Compound & Symmetry & Theory & Result & measured \\
\hline
HfZr$_2$VN$_4$ & Cm & DFT-PBEsol & shortest bond length from N to its first coordination sphere 2.121 Å; longest N–X distance (X = first-shell neighbor) 2.294 Å & - \\
Ti3Cu4 & I4/mmm & DFT (LDA) & density of states within about 0.2 eV of the Fermi energy 0.607 states/eV per atom; spin polarization near the Fermi level -0.67 %; maximum local spin moment 0.201 μB & ordered moment = 0.17 μB (single crystal, for Ti, 5 K, single-crystal neutron diffraction) \\